First-principles data

| crystal | symmetry | theory | result | measured |
|---|---|---|---|---|
| HgGa<sub>2</sub>Se<sub>2</sub>S<sub>2</sub> | C2 | HSE06+D3 | calculated minimum direct energy gap 2.26 eV; ρ<sub>calc</sub> 5.74 g/cm3 | - |
| K<sub>3</sub>Cu<sub>3</sub>Sb<sub>2</sub> | R-3m | HSE06 hybrid DFT | calculated minimum direct energy gap 1.82 eV | - |
| spinel ZnSc<sub>2</sub>O<sub>4</sub> | - | HSE06 hybrid DFT | calculated minimum direct energy gap 4.88 eV | - |
| Ca3LaBi3 | R3c | HSE06 hybrid DFT | calculated minimum direct energy gap 0.91 eV | - |
| LiTiON | Pmmn | HSE06 hybrid DFT | calculated minimum direct energy gap 2.22 eV | - |
| LiMgCl3 | P-31m | HSE06 hybrid DFT | calculated minimum direct energy gap 6.77 eV | - |
| CuThNSe | P4/nmm | HSE06 hybrid DFT | calculated minimum direct energy gap 2.26 eV | - |
| Hg<sub>2</sub>SO<sub>4</sub> | P2/c | HSE06+D3 | calculated minimum direct energy gap 4.22 eV; ρ<sub>calc</sub> 7.02 g/cm3; formation energy ΔE<sub>cp</sub> relative to the most competing phases -60 meV per atom | - |
| BeAl2O4 | Pnma | HSE06 hybrid DFT | calculated minimum direct energy gap 8.34 eV | band gap = 9.0 eV (single crystal, 300 K, estimate from VUV reflection and luminescence excitation spectra) |
| K<sub>4</sub>Na<sub>5</sub>Lu<sub>9</sub>O<sub>18</sub> | P-3m1 | HSE06 hybrid DFT | calculated minimum direct energy gap 5.50 eV | - |
| BeAl<sub>2</sub>Se<sub>4</sub> | I-4 | HSE06 hybrid DFT | calculated minimum direct energy gap 3.28 eV | - |
| 2H-CdI<sub>2</sub> | P-3m1 | HSE06 hybrid DFT | calculated minimum direct energy gap 3.55 eV | CdI2 (P63mc): smallest direct gap = 3.8 eV (at an unstated temperature, by optical reflectivity, on a single crystal) |
| KCd<sub>4</sub>P<sub>3</sub> | R-3m | HSE06 hybrid DFT | calculated minimum direct energy gap 0.62 eV | - |
| Li<sub>2</sub>SnPoO<sub>6</sub> | R3 | HSE06 hybrid DFT | calculated minimum direct energy gap 2.52 eV | - |
| Cu<sub>3</sub>PaTe<sub>4</sub> | P-43m | HSE06 hybrid DFT | calculated minimum direct energy gap 1.19 eV | - |
| Ba<sub>2</sub>HgTeO<sub>6</sub> | R-3 | HSE06 hybrid DFT | calculated minimum direct energy gap 1.70 eV | - |
| NaAg<sub>2</sub>BiCl<sub>6</sub> | R-3 | r2SCAN+rVV10 | calculated minimum direct energy gap 3.61 eV | - |
| alpha-PbO<sub>2</sub> | - | HSE06 hybrid DFT | calculated minimum direct energy gap 0.28 eV | - |
| TaS<sub>2</sub>I<sub>2</sub> | C2/m | HSE06+D3 | calculated minimum direct energy gap 2.29 eV; ρ<sub>calc</sub> 6.18 g/cm3; formation energy ΔE<sub>cp</sub> relative to the most competing phases 21 meV per atom | - |
| MgGeI<sub>4</sub> | C2/m | HSE06+D3 | calculated minimum direct energy gap 2.87 eV; ρ<sub>calc</sub> 5.05 g/cm3; formation energy ΔE<sub>cp</sub> relative to the most competing phases 4 meV per atom | - |
| Li<sub>2</sub>ZrMoO<sub>6</sub> | R3 | HSE06 hybrid DFT | calculated minimum direct energy gap 4.15 eV | - |
| alpha-K<sub>2</sub>ZnBr<sub>4</sub> | - | HSE06 hybrid DFT | calculated minimum direct energy gap 4.88 eV | - |
| BaLa<sub>2</sub>MgO<sub>5</sub> | I4/mcm | r2SCAN meta-GGA | calculated minimum direct energy gap 4.00 eV | - |
| SbO(PO<sub>4</sub>) | C2/c | r2SCAN meta-GGA | calculated minimum direct energy gap 3.65 eV | - |